First-principles data

- ordered In0.125Ga0.75Al0.125N (F-43m), neutral aluminum antisite on the gallium site, 32-atom cell, chemical potentials of the pure elements: DFT-r2SCAN ΔE_f -1.96 eV
- TaMoSe4 (Cm), free-standing 2D crystal, 1-layer-thick film: DFT-PBEsol IP 5.43 eV
- NbV3O10 (Pm): HSE06+D3 V/N 12.7 A^3/atom
- SrTiO3 (R-3), (10-11) surface, 17.8 Å slab: DFT-HSE06 calculated minimum direct band gap 4.608 eV; vs experiment: bulk SrTiO3 (cubic perovskite, Pm-3m): smallest direct gap = 3.77 eV (single crystal, 300 K, spectroscopic ellipsometry)
- ZrPd2Si2 (Cmc21), (010) surface, 16.8 Å slab: DFT-HSE06 calculated E_gap 0.00 eV
- MgAcReO6 (P312), (11-20) surface, 7.9 Å slab: HSEsol IP 7.33 eV
- Cu5Al (P-62m): DFT-r2SCAN V/N 11.8 A^3/atom
- In4Ga3AlP8 (Pm), neutral Ga-on-P antisite (site 6 of 8), 32-atom cell, from the pure elements: PET-OMat-S (machine-learned potential) ΔE_f 2.51 eV
- BiSF (Pnma), neutral interstitial fluorine, periodic cell with 24 atoms: r2SCAN+D3(BJ) largest displacement of a host atom 1.603 Å
- FePdNi4 (C2/m), (100) surface, 11.3 Å slab: DFT-HSE06 calculated E_gap 0.00 eV
- Zn4Te3Se (R-3m): PET-MAD-S 1.6+D3(BJ) (machine-learned potential) E_form -0.52 eV per atom
- Zr2C (R-3m), (11-20) surface, 8.3 Å slab: DFT-HSE06 work function 3.00 eV